Computed values

* chalcopyrite CuInTe2: HSE06 lattice constant a 6.250 Å, lattice constant c 12.53 Å, density 5.884 g/cm³, mean distance to the nearest neighbour 2.662 Å, shortest distance from Cu to its first shell of neighbours 2.612 Å, longest distance from Cu to its first shell of neighbours 2.612 Å [measured: a = 6.188, c = 12.406 Å (chalcopyrite), density = 6.02 g/cm³ (298 K)]
* ZnGaAlSeTe3 (space group P1): r2SCAN+SOC energy of formation -0.59 eV per atom
* ordered In0.5Al0.5P (space group R3m), +3% (11-20) biaxial strain, out-of-plane dimension fixed: GW (G0W0 from HSE06) computed smallest direct gap 1.945 eV [measured: In0.5Al0.5P (zincblende random alloy, F-43m): smallest direct gap = 2.6 eV (film, low-temperature optical absorption)]
* Ba2LaZrO6 (space group C2/m): PBEsol density of states within about 0.2 eV of the Fermi level 0.972 states/eV per atom, shear modulus (Hill average) 42.71 GPa, Young's modulus (Hill average) 113.5 GPa, Poisson's ratio (Hill average) 0.328, longitudinal speed of sound in a polycrystal 5.239 km/s, transverse speed of sound in a polycrystal 2.650 km/s
* LuInSe2 (space group Cm): r2SCAN hole mass (harmonic mean over directions) 0.239 m_e
* ordered ScSi0.5Ge0.5Te3 (space group R3): rev-vdW-DF2 (remark: doubtful: it includes the strain energy of another functional's geometry) energy of formation -0.66 eV per atom
* PdO2 (space group P63mc): r2SCAN+D3(BJ) lowest optical phonon at the zone centre (negative if imaginary) 42.88 cm⁻¹, mean lattice thermal conductivity at 300 K 203.5 W/(m K), lattice thermal conductivity across the c axis at 300 K 303.2 W/(m K), mean lattice thermal conductivity at 300 K with a single isotope of each element 250.9 W/(m K)
* cubic BaZrO3, +2% uniaxial strain parallel to [001]: r2SCAN energy relative to the unstrained cell 4.889 meV/atom, uniaxial stress, positive in tension 5.119 GPa
* TaAl (space group P213): WC computed band gap 0.00 eV [measured: TaAl (phase not stated): band gap = 0 eV (metallic, no gap)]
* LiYTe2 (space group R-3m): PBEsol hole mass (harmonic mean over directions) 0.465 m_e, shear modulus (Hill average) 22.45 GPa, Young's modulus (Hill average) 56.00 GPa, elastic constant C11 74.91 GPa, elastic constant C12 20.90 GPa
* Ba3Pb2SnS6 (space group C2): HSE06 computed band gap 2.56 eV
* HfIrCu2 (space group P4/mmm): PET-OMAD-S (machine-learned potential) lowest optical phonon at the zone centre (negative if imaginary) 114.1 cm⁻¹
* Y6InAgZn4 (space group I4/mmm): HSE06 density of states within about 0.4 eV of the Fermi level 0.597 states/eV per atom, highest zone-centre vibration of the computed cell 175.6 cm⁻¹
* Sb2S2Se (space group R-3m): LDA (remark: without LO-TO splitting) top optical phonon 273 cm⁻¹
* TiTaCu2Ge4 (space group P4mm): HSE06 (remark: doubtful: it includes the strain energy of another functional's geometry) energy of formation -0.31 eV per atom
* Al6P3AsSb2 (space group P3m1): r2SCAN hole mass (harmonic mean over directions) 0.303 m_e